Computed values

Measurements on NbO2 (I41/a) find a volume of 11.68 Å³/atom (diffraction). r2SCANh predicts that niobium dioxide (NbO2) (space group #139) has a volume of 13.3 A^3/atom.
r2SCAN+rVV10 gives LuMnAsTe (space group #129) a crystallographic density Dx of 6.87 g/cm3, a decomposition energy ΔEd (compound minus competing phases) of 157 meV per atom, an atomisation energy per atom of 4.39 eV per atom and a DOS at the Fermi level of 0.24 per eV per atom.
r2SCAN gives MnZn3 (space group #194) a shear modulus G of 44 GPa and a modulus of elasticity of 114 GPa.
r2SCAN gives Ti5V2MnC8 (space group #139) a volume of 9.6 A^3/atom.
r2SCAN+rVV10 gives LaP2O6F (space group #2) a heat of formation of -2.99 eV per atom.
r2SCAN+rVV10 predicts that InAlAs2 (space group Pna21) has a shear modulus G of 35 GPa and a modulus of elasticity of 90 GPa.
r2SCAN predicts that PaSc3OsPt3Sb4 (space group #160) has a magnetic moment of 0.00 μB per atom.
r2SCAN gives Cu2HfO4 (space group #4) a magnetic moment of 0.00 μB per atom.